Calculated properties

| Crystal | Symmetry | Case | Method | Remark | Mean atomic volume [A^3/atom] | expt. |
|---|---|---|---|---|---|---|
| ScRuZn2 | I4/mmm | - | r2SCAN | - | 15 | - |
| indium vanadate (InVO4) | F-43m | - | PBEsol | - | 26 | InVO4 (Cmcm): volume 13.53 Å³/atom (diffraction) |
| WMo5 | C2/m | - | SG4 | - | 15 | - |
| B1 magnesium selenide | - | under biaxial strain of +1.5% in the (110) plane | PBEsol | - | 21 | - |
| ordered PtSe0.5S0.5 | Fmmm | uniaxial strain ε = -0.75% along [100] | LDA | - | 19 | - |
| Sr2RuBO6 | Fm-3m | - | SevenNet-0 (machine-learned potential) | not the ground state | 11 | - |
| delafossite silver indium oxide | R-3m | uniaxial strain ε = +2% along [11-20] | SOGGA | - | 15 | unstrained AgInO2 (R-3m): volume 14.63 Å³/atom (diffraction) |
| LaMn2Si2 | I4/mmm | - | CHGNet 0.3.0 (machine-learned potential) | - | 17 | volume 18.03 Å³/atom (diffraction) |